Calculated properties

monoclinic Ga4Ni4SiGe in C2/m by SevenNet-0 (machine-learned potential) => G_H 30.62 GPa, Hill-averaged Young's modulus 85.35 GPa, ω_max(Γ) of the simulation cell 342.5 cm^-1, formation energy referenced to the P-3m1 phases of Ni2Ga2Ge and Ni2Ga2Si -1.700 meV per atom, Hill-averaged Poisson ratio 0.394, polycrystalline longitudinal sound velocity 4.855 km s⁻¹
Ca4P2O in I4/mmm by r2SCAN meta-GGA => G_H 48.31 GPa, Hill-averaged Young's modulus 116.7 GPa, single-crystal elastic constant C11 150.1 GPa, single-crystal elastic constant C12 20.98 GPa, single-crystal elastic constant C13 31.83 GPa
monoclinic cobalt nickel germanide Co2NiGe3 in C2/m by PET-OMat-S (machine-learned potential) => G_H 29.92 GPa, Hill-averaged Young's modulus 83.73 GPa, Hill-averaged Poisson ratio 0.399, polycrystalline longitudinal sound velocity 4.597 km s⁻¹, v_t (polycrystal) 1.882 km s⁻¹, Debye temperature from elastic constants 270.2 K
m-HfO2, at 4 GPa by PET-OMAD-S (machine-learned potential) => G_H 107.7 GPa, Hill-averaged Young's modulus 269.7 GPa, Hill-averaged Poisson ratio 0.253, polycrystalline longitudinal sound velocity 5.547 km s⁻¹, v_t (polycrystal) 3.192 km s⁻¹, Debye temperature from elastic constants 474.2 K; vs observed: HfO2 (P21/c) at ambient pressure: shear modulus 109.2 GPa (powder, sonic resonance at room temperature), Debye temperature 484 K (polycrystal, from elastic constants, from sonic-resonance elastic moduli); HfO2 (monoclinic, P21/c) at ambient pressure: Young's modulus 240 GPa (298 K); HfO2 (phase not stated) at ambient pressure: Poisson's ratio 0.25 (bulk value)
tetragonal yttrium iridium cobalt silicide YIrCoSi2 in I-4m2 by PET-OMat-S (machine-learned potential) => G_H 94.93 GPa, Hill-averaged Young's modulus 237.3 GPa, single-crystal elastic constant C11 272.9 GPa, single-crystal elastic constant C12 108.8 GPa, single-crystal elastic constant C13 98.80 GPa, single-crystal elastic constant C33 265.8 GPa
B5PAs2Sb2 in Imm2 by PET-OMat-S (machine-learned potential) => G_H 101.3 GPa, Hill-averaged Young's modulus 235.4 GPa, Hill-averaged Poisson ratio 0.163, empirically predicted hardness H_V 15.29 GPa, polycrystalline longitudinal sound velocity 6.914 km s⁻¹, v_t (polycrystal) 4.389 km s⁻¹
trigonal Ti3CuAl2 intermetallic in P3m1 by EAM (force field) => G_H 26.13 GPa, Hill-averaged Young's modulus 70.77 GPa, single-crystal elastic constant C11 125.2 GPa, single-crystal elastic constant C12 73.80 GPa, single-crystal elastic constant C13 46.83 GPa, single-crystal elastic constant C33 143.5 GPa
rhombohedral Sn6SiGe3 in R3m by PET-OMAD-S (machine-learned potential) => G_H 21.75 GPa, Hill-averaged Young's modulus 56.61 GPa, single-crystal elastic constant C11 80.28 GPa, single-crystal elastic constant C12 32.02 GPa, single-crystal elastic constant C13 28.52 GPa, single-crystal elastic constant C33 88.91 GPa